compound	symmetry	functional	computed smallest direct gap [eV]	measured
Na2Mg2Si2O7	P-31m	PBE0	6.611	-
GaAl₂N₃	P4/nmm	DD-r2SCANH	4.364	GaAl2N3 (alloy, P63mc): band gap 4.87 eV (film, optical transmittance and reflectance)